DFT results

With PBEsol, we obtain for InGa$_7$Se$_8$ (space group P-42m) (remark: doubtful: the cell and its end members may not have kept one structure) an excess enthalpy over a mechanical mixture of I4/mcm InSe and I4/mcm GaSe of 21.77 meV atom⁻¹.
With PBEsol, we obtain for Cd substituting for In (next to 3 As and 1 Sb) in InAlSbAs (space group P3m1) (1 in 9) a calculated HOMO-LUMO energy gap ΔE$_{HL}$ of 0.000 eV.
Calculations on the (001) surface of rock-salt HfN (space group Fm-3m) (9.1 Å film) with r2SCAN yield a mean density of states in a window of roughly ±0.2 eV centred on E$_F$ of 0.438 states/eV per atom.
Calculations on Ti$_{Zr}$ in ZrSn$_2$S$_6$ (space group P-3m1) (1 out of 4) with PBE0 yield a calculated widest DOS gap near the Fermi level E$_F$ of 2.120 eV and a calculated HOMO-LUMO energy gap ΔE$_{HL}$ of 2.120 eV.
Calculations on RuCuAl$_4$ (space group P4/nmm) with PBE+rVV10L yield a mean density of states in a window of roughly ±0.4 eV centred on E$_F$ of 0.425 states/eV per atom.
Calculations on N substituting for O (next to 2 Nb) in K2SbNbO6 (space group Amm2) (16.7% N) with PBEsol yield an a-axis lattice constant of 7.977 Å, a b of 5.680 Å, a unit-cell parameter c of 5.693 Å, a mean distance between the dopant and its 2 nearest neighbours of 2.022 Å and a relative variation of the volume per atom of 1.839 %.
With PBEsol, we obtain for the (10-10) surface of wurtzite ZnS (space group P63mc) (13.1 Å film) a surface formation energy of 0.47 J/m².
Calculations on AgGaSeTe (space group C2) with PBEsol yield an a-axis lattice constant of 8.634 Å, a b of 11.57 Å, a unit-cell parameter c of 6.025 Å, a density ρ of 5.913 g/cm³, an average nearest-neighbour interatomic distance of 2.536 Å and an average distance between Ga and its 4 nearest neighbours of 2.531 Å.
Calculations on GaAl$_3$N$_3$P (space group P3m1) with MACE-MPA-0 (machine-learned potential) yield a C$_{44}$ of 66.32 GPa, a ν$_{VRH}$ of 0.285, an empirically predicted hardness H$_V$ of 10.72 GPa, a v$_L$ (polycrystal) of 8.058 km/s, a shear sound speed (polycrystalline) of 4.415 km/s and a Debye temperature from elastic constants of 627.3 K.
Calculations on calcium fluoride(111) surface (space group Fm-3m) (film thickness 12.5 Å) with PBE yield an electron affinity (EA) of 1.42 eV.
With LDA, we obtain for ScInO$_3$ (space group R3c) an E$_{form}$ of -3.03 eV/atom.
With PBEsol, we obtain for Ga$_{Sb}^{×}$ (site 1 of 5) in Ga$_3$In$_2$Sb$_5$ (space group R3m) (supercell size: 30 atoms) a mean outward NN displacement Δr around the defect of -0.178 Å and a displacement d$_{max}$ of the most displaced host atom of 0.197 Å.
Calculations on RuCoNiAl(110) surface (space group F-43m) (film thickness 4.1 Å) with PBEsol yield a surface formation energy of 2.24 J/m².
With PW91, we obtain for Ba$_2$HfO$_4$ (space group I4/mmm) a calculated E$_{gap}$ of 3.45 eV.
With PBEsol, we obtain for bcc tantalum(111) surface (film thickness 5.7 Å) an average nearest-neighbour interatomic distance of 2.672 Å, a slab thickness between the outermost nuclei of 4.146 Å and a shortest interatomic distance of 2.668 Å.
With PBE, we obtain for lithium aluminum disulfide(11-20) surface (space group P3m1) (film thickness 9.4 Å) an electron affinity (EA) of 3.82 eV.
Calculations on the (11-20) surface of Mg2Cd2Se3Te (space group P3m1) (4.4 Å film) with PBE yield a calculated smallest direct gap of 2.491 eV.
Calculations on Cs$_3$Rb$_3$Au$_2$Ge$_8$ (space group Pmm2) with MACE-MPA-0 (machine-learned potential) yield a bulk modulus B$_0$ of 18 GPa.
Calculations on GaAlAsSb (space group R3m) with PBE0 yield a calculated widest DOS gap near the Fermi level E$_F$ of 0.745 eV and a calculated HOMO-LUMO energy gap ΔE$_{HL}$ of 0.745 eV.
Calculations on 3R-molybdenum ditelluride (space group R3m) with r2SCAN+rVV10 yield an a-axis lattice constant of 3.546 Å and a unit-cell parameter c of 21.34 Å.
With PW91, we obtain for Al substituting for Si (site 3 of 5) in W3Mo2Si10 (space group C2/m) (10% Al) a mean density of states in a window of roughly ±0.4 eV centred on E$_F$ of 0.208 states/eV per atom.
With SevenNet-l3i5 (machine-learned potential), we obtain for Sc$_4$O$_3$Se$_3$ (space group R32) a C$_{44}$ of 33.83 GPa, a max. Γ phonon freq. (computed cell) of 387.2 cm⁻¹, a ν$_{VRH}$ of 0.377, a v$_L$ (polycrystal) of 5.457 km/s, a shear sound speed (polycrystalline) of 2.428 km/s and a Debye temperature from elastic constants of 314.0 K.
Calculations on Bi$_{Se}$ (next to 3 Sn) in SnZnSe$_2$ (space group R3m) (1 out of 14) with r2SCAN+D3(BJ) (remark: doubtful: it includes the strain energy of another functional's geometry) yield a substitution energy of 1.13 eV.
As measured, bulk GeS (Pnma) has a smallest direct gap of 1.6 eV (single crystal, room-temperature absorption). With rev-vdW-DF2, we obtain for a sheet of orthorhombic GeS (space group Pnma) (5 layers) a calculated smallest direct gap of 1.272 eV.
With LDA, we obtain for a neutral Si vacancy (site 2 of 3) in Ge7Si3 (space group R3m) (30-atom cell, Si-rich) (remark: doubtful: it includes the strain energy of another functional's geometry) a ΔE$_f$ of 3.00 eV.
Calculations on BST50 (space group Amm2) with PBE yield a mean atomic volume of 12.9 Å^3/atom.
In experiments on Al0.25Ga0.75N (alloy, amorphous), the optical gap is 4.1 eV (film, from transmission cutoff near 300 nm, UV-visible transmission). Calculations on Mg substituting for Al in Ga3AlN4 (space group P3m1) (1 in 4) with rSCAN yield a calculated widest DOS gap near the Fermi level E$_F$ of 2.786 eV and a calculated HOMO-LUMO energy gap ΔE$_{HL}$ of 0.000 eV.
With HSE06, we obtain for Co$_2$TiSnO$_6$ (space group R3) a calculated E$_{gap}$ of 3.11 eV.
In experiments on Zn (P63/mmc), the work function is 4.3 eV (value at 0 K). With LDA, we obtain for hcp zinc(10-10) surface (film thickness 9.0 Å) a workfunction of 4.39 eV.
With PBE, we obtain for WC-type niobium nitride(11-20) surface (space group P-6m2) (film thickness 10.4 Å) a mean density of states in a window of roughly ±0.2 eV centred on E$_F$ of 0.477 states/eV per atom.
Calculations on HfTiS$_4$ (space group P2$_1$2$_1$2) with WC (remark: doubtful: the gap is so narrow that the bands may be inverted) yield an electron effective mass of 0.73 mₑ.
With vdW-DF, we obtain for rocksalt magnesium selenide(110) surface (space group Fm-3m) (film thickness 11.7 Å) a surface formation energy of 0.76 J/m².